Compound  Space group  System  Theory  Remark  Atomic volume [A^3/atom]  experiment
PtAu₄  Immm, no. 71  -  PBEsol  -  16.6  -
Zr₆PdSe₂  P6̄2m, no. 189  at 10 GPa  PBEsol  -  18.2  -
FeCo₂PtN  P4/mmm, no. 123  -1% biaxial strain in the (001) plane  PBEsol  -  10.5  -
As₅P₃  P1, no. 1  P1 order with 75% unlike pairs  PET-OMAD-S+D3(BJ) (machine-learned potential)  -  18.9  -
Ti3WN6  Cmc21  -  r²SCAN  -  11.0  -
Ta₄VW₅  P4/mmm, no. 123  -  HSE06  -  16.3  -
Cd₃Hg₂ZnTe₆  P3m1, no. 156  +0.8% biaxial strain in the (0001) plane  PBEsol  -  33.4  -
SrCa5Ir2O12  P1  -  r²SCAN  -  14.3  -
Ir₆Pt  C2/m, no. 12  -  MS1  -  14.0  -
C26H26Br2N2Te3  P-1  -  HSE06+D3(BJ)  -  11.2  -
LiIn2AsS2  I-4m2  -  PBEsol  -  24.2  -
Cs2S5  C2/m  -  PBEsol  -  28.7  Cs2S5 (P212121): volume 31.99 Å³/atom (diffraction)
Ag₆Si₂O₇  P2/c, no. 13  -  SevenNet-0 (machine-learned potential)  -  14.1  volume 13.57 Å³/atom (diffraction)
C₂H₉N₅S₇  P1̄, no. 2  -  rVV10  -  13.3  -
Hf₅Zn₄Al  P4/mmm, no. 123  -  OFR2  -  17.5  -
BaSb3  P21/c  -3.6% biaxial strain in the (001) plane  PBEsol  -  33.4  -
A15 Mo3Ge  Pm-3n  -  LDA  -  14.6  -
MgSnSi₂O₆  R3̄, no. 148  R3 order with 75% unlike pairs  rev-vdW-DF2  -  12.6  -
CaC₂N₂S₂  C2/c, no. 15  -  HSE06  -  17.7  volume 17.37 Å³/atom (diffraction)
Ta₈Co₂AlGa  P422, no. 89  -3% biaxial strain in the (001) plane  PBEsol  -  15.4  -
Ag9Au  P4/m  -  r²SCAN  -  17.3  -
Cr₂FeGaN  P4/mmm, no. 123  -  LDA  -  10.3  -
Mo₃Pt₂Cu₃  R32, no. 155  -  r²SCAN  -  14.5  -
NaCu2VS4  P-42m  -  HSE06  -  25.4  -
RuCo₄NiPt₂  R3̄m, no. 166  -  PET-OMat-S (machine-learned potential)  -  12.8  -
Ti₆IrBi  Pm3̄, no. 200  at 3 GPa  PBEsol  -  16.1  -
Hf₈Ru₃Pd  P4/mmm, no. 123  -  PET-OMat-S (machine-learned potential)  -  18.8  -
ReWMo₂Se₈  Imm2, no. 44  -  GFN1-xTB (tight binding)  doubtful: it relaxed to a cell whose proportions differ from the given one's by over 8%  19.3  -
Ca3GeO  Imma  +1% uniaxial strain along [100]  r2SCAN+D3(BJ)-ATM  -  20.7  unstrained Ca3GeO (Pm-3m): volume 21.14 Å³/atom (diffraction)
Hf4BP3  Pm-3m  -  MS1  -  16.8  -
TiWN  P4/nmm, no. 129  -  SevenNet-l3i5 (machine-learned potential)  -  11.8  -
AgAlS₂  P3m1, no. 156  -  LDA  -  17.5  volume 18.14 Å³/atom (diffraction)